crystal	symmetry	case	measured	method	remark	net spin moment [μB/atom]
VAu₂	Cmcm	+3.6% equibiaxial strain in (010)	-	GGA-PBEsol	-	0.00
NaCrTe₂	P3̄m1	-	saturation moment per atom 0.65 μB (single crystal, in a saturating field, 2 K, SQUID magnetometry)	r²SCAN	-	0.75
Fe₃Cu₄	R3	+4.5% (101̄0) biaxial strain, out-of-plane dimension fixed	-	r²SCAN	-	1.26
Ni2O3	Ia-3	-	-	AM05	-	0.01
O3-LiCrO₂	-	+1.6% [0001] uniaxial strain	-	HSE03	not the ground state	0.75
Mn₃ZnSeTe₃	P3m1	-	-	LDA	-	1.85
MgScTi4Co6	I4/mmm	at 15 GPa	-	r²SCAN	-	0.26
V₄Pd₄AgAu₃	C2	+0.5% equibiaxial strain in (001)	-	r²SCAN	-	0.57